Calculations on rhombohedral Al4NAs2P in #160 with PET-OMat-S (machine-learned potential) yield a modulus of rigidity (Hill average) of 31.66 GPa, a Hill-averaged Young's modulus of 84.11 GPa, an elastic stiffness coefficient c11 of 114.3 GPa, an elastic stiffness coefficient c12 of 71.97 GPa, an elastic stiffness coefficient c13 of 45.80 GPa and an elastic stiffness coefficient c33 of 184.9 GPa.
With DFT-r2SCAN, we obtain for MnGaSi in I4/mmm (+2% biaxial strain in the (001) plane) an out-of-plane strain ε⊥ for the (001) orientation of -1.138 %.
With SevenNet-0 (machine-learned potential), we obtain for tetragonal Cu2AlBS4 in #82 a lowest ω_opt(Γ) (< 0 if imaginary) of 81.63 cm⁻¹.
Calculations on tetragonal In (indium) in #139 with BEEF-vdW yield an electronic density of states near the Fermi level (within about 0.2 eV) of 0.412 states/eV per atom, a ⟨vF⟩ of 16.01 10⁵ m/s, a directionally averaged bare plasma frequency of 10.54 eV, an in-plane Drude plasma frequency of 10.51 eV, a Drude ħω_p (c-axis component) of 10.62 eV and a mean ρ0 × λ over crystal directions of 7.202 10⁻¹⁶ Ω m². As measured, it has a plasma energy of 10.9 eV (unrestricted Drude plus two-Lorentz fit).